Q: What does DFT (PBEsol) give for MnNi2TiO6 (space group R3)?
A: The volume is 9.4 Å³ per atom.

Task: estimate the r2SCAN meta-GGA result for GaP.
Answer: volume 20.6 Å³ per atom
Experiment gives it a volume of 20.24 Å³/atom (diffraction).

Task: estimate the MACE-MPA-0 (machine-learned potential) result for BaSnGe3O9 (space group P-6c2) (+3.6% (10-10) biaxial strain).
Answer: volume 16.5 Å³ per atom
Experimentally, unstrained BaSnGe3O9 (P-6c2) has a volume of 15.04 Å³/atom (diffraction).

Q: What does DFT (PBE) give for YbNbO4 (space group Cmmm)?
A: The volume is 13.0 Å³ per atom.

Q: What does SevenNet-l3i5 (machine-learned potential) give for Cu2PBr (space group R3m)?
A: The volume is 20.3 Å³ per atom.

Task: estimate the r2SCAN meta-GGA result for Ag.
Answer: volume 17.3 Å³ per atom
When it is measured, the volume is 16.87 Å³/atom (diffraction).

Q: What does DFT (PBE) give for Ti4Fe2O (space group C2/m) (remark: doubtful)?
A: The volume is 13.3 Å³ per atom.
In the lab, Ti4Fe2O (Fd-3m) shows a volume of 12.82 Å³/atom (diffraction).

Q: What does DFT-LDA give for Ge2Sc2Te5 (space group P-3m1)?
A: The volume is 27.1 Å³ per atom.

Q: What does PBE+D3(BJ) give for cinnabar-type HgSe?
A: The volume is 25.8 Å³ per atom.
In experiments on HgSe (F-43m), the volume is 27.98 Å³/atom (diffraction).

Q: What does MACE-MPA-0 (machine-learned potential) give for HfTiN (space group Cmmm)?
A: The volume is 14.0 Å³ per atom.

Q: What does GFN1-xTB (tight binding) give for Al6PAs5 (space group Pm) (-4.5% (001) biaxial strain)?
A: The volume is 20.3 Å³ per atom.

Q: What does DFT (PBEsol) give for Ba2TiNbO6 (space group P4/mmm)?
A: The volume is 13.0 Å³ per atom.

Task: estimate the MACE-MPA-0 (machine-learned potential) result for HfGe3 (space group I4/mmm).
Answer: volume 18.6 Å³ per atom

Q: What does AM05 give for MoSn2 (space group P6222)?
A: The volume is 19.0 Å³ per atom.

Task: estimate the MACE-MPA-0 (machine-learned potential) result for PbGe (space group P3m1).
Answer: volume 28.9 Å³ per atom

Q: What does DFT (PBE) give for ordered Sn0.25Ge0.25Si0.5O2 (space group P1) (+3% (001) biaxial strain)?
A: The volume is 18.1 Å³ per atom.

Task: estimate the r2SCAN meta-GGA result for ordered NiHf0.5Ti0.5O3 (space group R3) (-1.6% (0001) biaxial strain).
Answer: volume 10.4 Å³ per atom

Q: What does PET-OMat-S (machine-learned potential) give for calcite-type VBO3 (space group R-3c) (+1.2% biaxial strain in the (0001) plane)?
A: The volume is 9.5 Å³ per atom.
Experiment gives unstrained VBO3 (R-3c) a volume of 8.64 Å³/atom (diffraction).

Task: estimate the PET-OMat-S+D3(BJ) (machine-learned potential) result for YSc3InN5 (space group Cm).
Answer: volume 12.2 Å³ per atom

Task: estimate the DFT-LDA result for SrPd2Ge2 (space group I4/mmm).
Answer: volume 18.9 Å³ per atom

Q: What does DFT (PBEsol) give for ordered Hf0.5Zr0.5CrN2 (space group Pmm2)?
A: The volume is 10.0 Å³ per atom.

Task: estimate the PW91 result for ordered Ge0.75Si0.25 (space group P3m1) (-3% (0001) biaxial strain).
Answer: volume 21.8 Å³ per atom

Q: What does PET-OMat-S (machine-learned potential) give for Ir2RhAl3 (space group P4/mmm)?
A: The volume is 13.6 Å³ per atom.

Q: What does PET-OMAD-S (machine-learned potential) give for InGa2Bi3 (space group I-4m2) (+3% (001) biaxial strain)?
A: The volume is 34.4 Å³ per atom.